DFT results

We ran DFT-PBEsol on Ag2CuSnS4 (I-4) and found that its energy of formation is -0.25 eV per atom.
When the barium aluminum bismuth antimonide Ba2Al6BiSb (Amm2) is calculated with DFT-r2SCAN, the density of states within about 0.2 eV of the Fermi level is 0.330 states/eV per atom.
When rhombohedral BN (+2% uniaxial strain along [11-20], other dimensions held) is calculated with DFT-HSE06, the theoretical smallest direct gap is 6.021 eV. When BN (hexagonal (layered), P63/mmc) is measured, the smallest direct gap is 6.42 eV (film, 300 K, photocurrent excitation spectroscopy).
We ran DFT (LDA) on the lead hafnium oxide PbHfO3 (R3c) and found that its volume is 13.6 Å³ per atom. In experiments on PbHfO3 (Pbam), the volume is 14.10 Å³/atom (100 K, diffraction).
We ran PET-MAD-S 1.6 (machine-learned potential) on Mo4C3 (Cmmm) and found that its bulk modulus is 304 GPa.
When the sodium zinc arsenide Na4ZnAs2 (R-3m) (-1.6% biaxial strain in the (0001) plane) is calculated with DFT-PBEsol, the energy relative to the unstrained cell is 2.334 meV/atom and the mean in-plane stress, positive in tension is -0.908 GPa.
We ran DFT-r2SCAN on the francium potassium yttrium bromide Fr2KYBr6 (Fm-3m) (remark: without LO-TO splitting) and found that its top optical phonon is 200 cm⁻¹.
When the Pd-Ga compound Pd7Ga (Fm-3m) is calculated with DFT-PBEsol, the Poisson's ratio (Hill average) is 0.371, the longitudinal speed of sound in a polycrystal is 4.821 km/s, the transverse speed of sound in a polycrystal is 2.181 km/s and the elastic Debye temperature is 300.6 K.
We ran AM05 on CdN2Si (R-3m) (on the lattice of CdCN2) and found that its theoretical band gap is 0.00 eV.
We ran r2SCAN+SOC on HfZr5N6 (P-6m2) and found that its volume is 12.0 Å³ per atom.
When the indium gallium aluminum phosphide In2GaAlP4 (Pm) is calculated with GW (G0W0@HSE06), the theoretical smallest direct gap is 2.090 eV.
When the Fe-Ir compound Fe4Ir (I4/m) is calculated with HISS, the volume is 12.8 Å³ per atom.